| Formula | Symmetry | System | Method | Remark | Result | experiment |
|---|---|---|---|---|---|---|
| Bi2OSeCl2 | P-4m2 | - | PW91 | - | orientationally averaged effective hole mass (harmonic average) 0.650 m0 | - |
| HfTeF2 | P4/mmm | - | PET-MAD-S 1.6 (machine-learned potential) | - | bulk modulus 81 GPa | - |
| Au8In3Bi | P-6m2 | - | MACE-MPA-0 (machine-learned potential) | - | volume per atom 20.5 Å³/atom | - |
| Ga2AlPAs2 | Cm | +2% (001) biaxial strain, out-of-plane dimension fixed | HSE06@PBE | - | theoretical band gap 1.74 eV | - |
| MgCd2ZnO4 | P3m1 | - | AM05 | - | theoretical band gap 0.27 eV | - |
| MnP-type IrSi | Pnma | - | PET-OMAD-S (machine-learned potential) | - | volume per atom 14.0 Å³/atom | volume 13.99 Å³/atom (diffraction) |
| BaAlPb | P-6m2 | - | PET-MAD-S 1.6 (machine-learned potential) | - | heat of formation -0.47 eV atom⁻¹ | - |
| Fe3Ni3Si2 | Pmmm | -2% (100) biaxial strain | MACE-MPA-0 (machine-learned potential) | - | volume per atom 11.1 Å³/atom | - |
| InAlSb2 | P-4m2 | - | PBE+D3(BJ) | - | theoretical band gap 0.51 eV | - |
| Ce2SnO6 | P-3m1 | - | SevenNet-l3i5 (machine-learned potential) | - | elastic stiffness constant C44 95.70 GPa; ν (Hill average) 0.353; longitudinal sound velocity vl (polycrystalline) 6.059 km s⁻¹; isotropic aggregate VS 2.889 km s⁻¹; ΘD (elastic) 412.2 K | - |
| Sn2Ge2SSe3 | Pm | - | rev-vdW-DF2 | doubtful | electron effective mass m* 0.25 m0 | - |
| H2TeO4 | P2_12_12_1 | - | rev-vdW-DF2 | - | electron effective mass m* 0.58 m0 | - |
| FeCoPtNi | Pmmm | -0.5% uniaxial strain along [010] | PBEsol | - | a 3.591 angstrom; b 3.590 angstrom; unit cell dimension c 3.691 angstrom; crystallographic density Dx 12.86 g/cm3; mean distance to the closest neighbouring atom 2.539 angstrom; shortest Pt nearest-neighbour distance 2.539 angstrom | - |
| Sr2ZrTiO6 | I4/m | - | PBE | - | theoretical band gap 2.64 eV | - |
| Nb2WCrN4 | Pmm2 | - | optB88-vdW | - | magnetization M 0.14 Bohr magnetons per atom | - |
| PtPd2 | P-3m1 | - | SevenNet-l3i5 (machine-learned potential) | - | heat of formation -0.02 eV atom⁻¹ | - |